Calculated properties

* CsBiGeO4 in P21/m: r2SCAN atomic volume 20.1 Å³ per atom
* Sr2Ag3GaSn4 in P-4m2: r2SCAN atomic volume 25.3 Å³ per atom
* Nb3Fe8Ni in R3m: r2SCAN atomic volume 13.1 Å³ per atom
* FrAgO in I4/mmm: r2SCAN+rVV10 atomic volume 27.3 Å³ per atom
* K2CoNpO6 in I4/mmm: r2SCAN+U atomic volume 14.4 Å³ per atom
* Mg2RhIr in Fm-3m: r2SCAN atomic volume 14.8 Å³ per atom
* Ca2PuN2 in R-3m: r2SCAN+rVV10 atomic volume 19.6 Å³ per atom
* Zr2Ru5GaSi2 in P4/mbm: r2SCAN atomic volume 15.0 Å³ per atom
* SrCa2SnSe4 in P2/m: r2SCAN+rVV10 atomic volume 27.4 Å³ per atom
* RhTa3S6 in P6322: r2SCAN atomic volume 17.3 Å³ per atom
* ScZrB4 in Immm: r2SCAN atomic volume 10.2 Å³ per atom
* PdSnSb in P21/c: r2SCAN atomic volume 23.0 Å³ per atom
* LuBr2Cl in C2/m: r2SCAN+rVV10 atomic volume 31.6 Å³ per atom
* SrAg3Ga in I4mm: r2SCAN atomic volume 22.6 Å³ per atom
* In2Ga3Bi in C2/m: r2SCAN atomic volume 25.6 Å³ per atom
* Ti6VBi2 in P-62m: r2SCAN atomic volume 18.9 Å³ per atom
* ZrPtAl2 in Pnma: r2SCAN atomic volume 16.9 Å³ per atom
* CaFe2AmO6 in P21: r2SCAN+U atomic volume 11.6 Å³ per atom
* Ga3Al2P3S3 in Pmm2: r2SCAN atomic volume 21.2 Å³ per atom
* HfZr3N in Cm: r2SCAN atomic volume 19.4 Å³ per atom
* Ti2Mo in C2/m: r2SCAN atomic volume 16.4 Å³ per atom
* SrMgAu2 in Pnma: r2SCAN atomic volume 24.6 Å³ per atom
* CeAuBi2 in P4/nmm: r2SCAN+rVV10 atomic volume 26.9 Å³ per atom
* Ba2RhIrN2 in Pmmm: r2SCAN atomic volume 20.7 Å³ per atom
* V6Mo5Ru in Immm: r2SCAN atomic volume 14.1 Å³ per atom
* La3Fe4Al2 in C2/m: r2SCAN atomic volume 21.8 Å³ per atom
* MgAgAs-type ErAuSn: r2SCAN atomic volume 24.4 Å³ per atom [measured: volume = 24.02 Å³/atom (diffraction)]
* LaYMn4Ge4 in P4/mmm: r2SCAN atomic volume 18.9 Å³ per atom
* Sc2TaWC4 in P2/m: r2SCAN atomic volume 11.4 Å³ per atom
* C8H9F8N4NiP in P4/nmm: r2SCAN+rVV10 atomic volume 9.7 Å³ per atom
* SrNiRhAl5 in Imm2: r2SCAN atomic volume 18.1 Å³ per atom
* Hf6FeIn2 in P-62m: r2SCAN atomic volume 20.9 Å³ per atom